DFT results

Q: What does r2SCAN+rVV10 give for hexagonal Li3P (P63/mmc)?
A: The atomic volume is 14.5 Å3/atom.
As measured, Li3P (P63/mmc) has a volume of 14.63 Å³/atom (167 K, diffraction).

Task: estimate the DFT (r2SCAN) result for LiAg2SbSeS3 (Pmn21).
Answer: G 12 GPa and Young's modulus 32 GPa

Task: estimate the hybrid DFT (HSE06) result for K₈Bi₃Ta₅O₂₄ (No. 221).
Answer: ρ 7.02 g cm⁻³ and E_hull (compound itself excluded from the hull) 35 meV atom⁻¹

Task: estimate the r2SCAN+rVV10 result for AgAlS₂ (No. 156).
Answer: G 33.3 GPa and Young's modulus 88.6 GPa

Task: estimate the DFT (r2SCAN) result for Lu3ZrN4 (Cmmm).
Answer: √⟨v_F²⟩ 9.42 10⁵ m/s, Drude plasma frequency for E ∥ a 5.11 eV, unscreened plasma frequency along b 4.88 eV and c-axis plasma energy ħω_p 5.15 eV

Task: estimate the r2SCAN0 result for HgSi₂O₅ (No. 60).
Answer: E_f -2.38 eV/atom

Q: What does DFT (r2SCAN) give for Ba₂YAg₅S₆ (No. 12)?
A: The E_f is -1.25 eV/atom.

Q: What does r2SCAN, with independent particles give for Cu2SnSe2Br2 (R-3m)?
A: The film k at 193 nm is 1.35 and the refractive index n of the film at 193 nm is 2.10.

Task: estimate the hybrid DFT (HSE06) result for CuAlS₂ (No. 4).
Answer: E_f -0.95 eV/atom

Q: What does DFT (r2SCAN) give for ordered Sr₀.₅Ca₀.₅Te (No. 166)?
A: The net magnetization is 0.00 μ_B/atom.

Task: estimate the hybrid DFT (HSE06) result for Ag₆GeO₄(SeO₄) (No. 141).
Answer: calculated E_g 0.71 eV

Task: estimate the DFT (LDA) result for YNiGa₂ (No. 63).
Answer: atomic volume 16.1 Å3/atom
In experiments on it, the volume is 17.18 Å³/atom (diffraction).

Q: What does r2SCAN+rVV10 give for rhombohedral Sb₂Se₃?
A: The atomic volume is 27.2 Å3/atom.
In experiments on Sb2Se3 (Pnma), the volume is 26.92 Å³/atom (diffraction).

Q: What does HSEsol, of the electrons alone, at long wavelengths give for CsHgScSe₃ (No. 63)?
A: The n_max − n_min is 0.546 and the index of refraction is 2.453.

Q: What does hybrid DFT (HSE06) give for LaAlN₂ (No. 14)?
A: The E_f is -1.39 eV/atom.

Q: What does r2SCAN+rVV10 give for NaTl₂LaS₃ (No. 11)?
A: The E_f is -1.39 eV/atom.